Computed values

When TlTeS in P1, #1 is calculated with rev-vdW-DF2, the volume is 31 Å³ per atom.

We ran rVV10 on Te3SeO8 in Ama2 and found that its volume is 16 Å³ per atom. As measured, Te3SeO8 (P-1) has a volume of 14.64 Å³/atom (diffraction).

We ran MACE-MPA-0 (machine-learned potential) on SnS₂ in Fd3̄m, #227 and found that its volume is 24 Å³ per atom.

When Sr₂LuSbO₆ in C2/m, #12 is calculated with MS0, the volume is 14 Å³ per atom.

We ran AM05+U on LiIr₂ in Fd3̄m, #227 and found that its volume is 16 Å³ per atom.

When Cs₄RbCuO₂S in P4/mmm, #123 is calculated with MACE-MPA-0 (machine-learned potential), the volume is 35 Å³ per atom.

We ran PET-MAD-S 1.6+D3(BJ) (machine-learned potential) on Ca₃Zn₃Bi₂SbH₃ in R3, #146 and found that its volume is 20 Å³ per atom.

We ran r2SCAN+SOC on Zr4V4SiGe3 in I4mm and found that its volume is 17 Å³ per atom.